First-principles data

- CsDyZnSe3 in Cmcm: the study of doping limits (r²SCAN+rVV10, against HSE06's band edges) upper limit of the Fermi level under n-type doping, measured down from the CBM 0.54 eV, p-type doping limit relative to the valence band maximum -0.21 eV, higher of the two doping limits, each measured into the gap from its band edge 0.54 eV
- RbPrTe4 in P4/nbm, (001) surface: DFT (r2SCAN) (remark: may be polar) γ<sub>surf</sub> 0.55 J/m2
- SnIn<sub>16</sub>Sr<sub>15</sub>O<sub>40</sub> in P1: r²SCANh ΔH<sub>f</sub> -2.29 eV/atom
- (001) Zn<sub>2</sub>As<sub>2</sub>O<sub>7</sub> surface in C2/m: r²SCAN+rVV10 γ<sub>surf</sub> 0.78 J/m2
- MgZnGa in Pnma: DFT (r2SCAN) crystallographic density D<sub>x</sub> 5.06 g cm⁻³, cohesive energy per atom 2.14 eV/atom, Fermi-level density of states 0.245 per eV per atom
- MgAg<sub>2</sub>SiSe<sub>4</sub> in Pc: DFT (r2SCAN) ΔH<sub>f</sub> -0.63 eV/atom
- AgVF6 in C2/m: hybrid DFT (HSE06) calculated energy gap 2.84 eV
- MoAg8Ge7Si8P24 in Cm: DFT (r2SCAN) B<sub>0</sub> 87 GPa
- ZnLaSbO in P4/nmm: r²SCAN+rVV10 crystallographic density D<sub>x</sub> 6.73 g cm⁻³, formation energy ΔE<sub>cp</sub> relative to the most competing phases -76 meV per atom, cohesive energy per atom 4.85 eV/atom
- PbSb2O6-type CaSb<sub>2</sub>O<sub>6</sub>: a hybrid's calculation of manganese's light (HSE06 ΔSCF on r²SCAN+U's structure, scaled to measurement) emission energy E<sub>em</sub> of Mn²⁺ 2.503 eV
- CaPt3O6 in Cmmm: DFT (r2SCAN) crystallographic density D<sub>x</sub> 10.08 g cm⁻³, formation energy ΔE<sub>cp</sub> relative to the most competing phases -37 meV per atom, cohesive energy per atom 4.86 eV/atom
- ordered GaSb<sub>0.25</sub>As<sub>0.75</sub> in P-43m, Co in an interstitial position (Co<sub>i</sub>): the study of a defect (r²SCAN+rVV10, against HSE06's band edges) energy of formation of the defect with the Fermi energy at the gap centre, in the growth limit that favours it 1.86 eV, energy to form the interstitial from its elemental reservoir at a mid-gap Fermi level 1.70 eV
- ScLiSe<sub>2</sub> in R-3m: HSE06 with spin-orbit coupling ΔE<sub>g</sub> (smallest vertical gap minus band gap, HSE06 with SOC) 0.99 eV, HSE06 energy gap without minus with spin-orbit interaction 0.16 eV
- PaCsO<sub>3</sub> in Pm-3m: r²SCAN (on a learned potential's structures, which DFT didn't relax again where its forces were small, with any size correction from that potential's own relaxations) E<sub>m</sub> (Cu_i, lowest-barrier path) 1.297 eV
- (10-14) Y<sub>2</sub>GeS surface in R-3m: DFT (r2SCAN) γ<sub>surf</sub> 0.76 J/m2
- PbCu2TeSe2 in Imm2: DFT (r2SCAN) crystallographic density D<sub>x</sub> 6.58 g cm⁻³, formation energy ΔE<sub>cp</sub> relative to the most competing phases 102 meV per atom, Fermi-level density of states 0.61 per eV per atom